Crystal; Symmetry; System; expt.; Functional; Result
cubic Be2 Mn1 Ni1; Fm-3m; -; -; r²SCAN; "density 5.72 g/cm³; cohesive energy 4.17 eV/atom; states at Fermi level 0.34 per eV per atom"
CdZnV4O8; I-4; -; -; HSE; volume 11.2 Å³ per atom
Ta2Os3Ir3; P63/mmc; -; -; GGA-PBE; energy of formation -0.40 eV per atom
triclinic C4 Mn1 Mo7; P1; -; -; r²SCAN; volume 12.3 Å³ per atom
Ra2LuNbO6; R-3m; -; -; r²SCAN; volume 15.3 Å³ per atom
trigonal Cs2 Hg1 Pt1; P-3m1; -; -; HSE; computed band gap 0.00 eV
AgGaSiSe4; I-4; ion: Ag, by: vacancy, directions: 1; -; a learned potential (on structures that it relaxed and DFT didn't); migration barrier for Ag by vacancies, by a learned potential 0.48 eV
K2PdBrF3; Pmc21; -; -; GW (G₀W₀@HSE06); computed band gap 4.78 eV
NbOTe; P4/nmm; -; -; r2SCAN+rVV10; "density 7.02 g/cm³; states at Fermi level 0.121 per eV per atom"
spiroffite (Mn2Te3O8); -; -; -; r2SCAN+U; energy of formation -1.51 eV per atom
tetragonal Ag1 F6 Fe1 Li1; P42nm; -; -; r2SCANh; computed band gap 1.64 eV
AgCl9; P1; -; -; GGA-PBE; net moment 0.00 μB per atom
orthorhombic Ca1 O3 Sn1; Pnma; -; -; GGA-PBE; energy of formation -2.22 eV per atom
rhombohedral Br2 Rb1 Tl1; R-3m; -; -; r2SCAN+rVV10; energy of formation -1.45 eV per atom
LiCuAl2Se4; I-4; -; -; a fit to the RPA's screening (on r2SCAN's bands); inverse range of the screening 1.19 Å⁻¹
rhombohedral F6 Hf1 Mg1; R-3; -; -; HSE; computed least direct gap 9.86 eV
antiperovskite Mn3ZnN; -; -; -; r²SCAN; bulk modulus 132 GPa
orthorhombic Ba1 Sc2 Se4; Cmcm; -; -; r2SCAN+rVV10; energy of formation -2.10 eV per atom
hexagonal antiperovskite Cs3AuO; P63/mmc; -; -; GGA-PBE; net moment 0.00 μB per atom
CaOsSi; P4/nmm; -; -; r²SCAN; volume 20.2 Å³ per atom
Ba3Hf3O6(BO3)2; P-62m; -; -; r²SCAN; "density 6.76 g/cm³; energy above competing phases 18 meV/atom; cohesive energy 7.00 eV/atom"
RbAuCl4; C2/c; -; optical gap 2.37 eV (layered ABX4 type, monoclinic, powder absorption spectroscopy); r2SCAN+rVV10; computed band gap 2.15 eV
rhombohedral Cl6 Mn1 Re1; R3; transition: Curie; -; r2SCAN+U fit to orders, mean field; mean-field Curie temperature by the fit to orders 237 K
orthorhombic Cr1 O3 Sr2; Imm2; -; -; r2SCAN+U; lead of parallel spins over the best other order -232 meV per magnetic atom